Simulation summary

Cu2BeSiS4 (space group Aem2) / r²SCAN / calculated band gap: 1.80 eV
HfTe (space group I41md) / BLYP / calculated band gap: 0.00 eV
Cs2RuCl5Br (space group I4mm) / PBEsol+DMFT / calculated band gap: 0.51 eV
strontium metaniobate (SrNb2O6) (space group P-31m) / HSE / calculated band gap: 5.39 eV [expt.: SrNb2O6 (P21/c): band gap 4.18 eV (powder, UV-vis diffuse reflectance absorption edge)]
Au3W (space group Pmmn), +0.75% uniaxial strain parallel to [010] / HSE12 / calculated band gap: 0.00 eV
Co3Ir3W2 (space group P-6m2), ε_biax = +1.5% in the (11-20) plane / r²SCAN / calculated band gap: 0.00 eV
ordered AlAs0.5Sb0.5 (space group R3m) / HSE / calculated band gap: 1.34 eV
Ni5Ir (space group C2/m), -0.8% uniaxial strain parallel to [001] / r²SCAN / calculated band gap: 0.00 eV